Computed values

Within DD-r2SCANH, Sn₃HfS₈ [R3̄m] is found to have a calculated band gap of 1.89 eV.
Within MACE-MPA-0 (machine-learned potential), ordered CsK₀.₇₅Rb₀.₂₅Te [P4̄3m] is found to have a volume of 53.8 Å³ per atom.
Ir4In4AlB [C2/m] was studied in HSE12s+SOC, where its density of states within about 0.4 eV of the Fermi level equals 0.282 states/eV per atom.
Measurements on unstrained GaAs (F-43m) find a highest zone-centre phonon of 269 cm⁻¹ (far-infrared ellipsometry). Within PBEsol, gallium arsenide (+2.4% uniaxial strain along [111]) (remark: without LO-TO splitting) is found to have a highest zone-center phonon of 261 cm⁻¹.